{"formula": "MnGaAlO4", "sg": "Cmcm", "xc": "r2SCAN", "asymptotic Curie temperature [K]": -150}
{"formula": "SnMn2Zr2", "sg": "#65", "xc": "r2SCAN", "remark": "With all its spins parallel, the crystal lies 32 meV per spin above this order in r2SCAN, which is far more than in the model. So its spins don't follow the model, and none of these values can be relied on", "asymptotic Curie temperature [K]": 590}
{"formula": "Bi2MgEuBa", "sg": "#36", "xc": "r2SCAN+U", "asymptotic Curie temperature [K]": -2.2}
{"formula": "ZnEuGe", "sg": "#194", "xc": "r2SCAN+U", "asymptotic Curie temperature [K]": -8.8, "measured": "Curie-Weiss temperature 15.7 K (in the basal plane, from the inverse magnetic susceptibility, on a single crystal)"}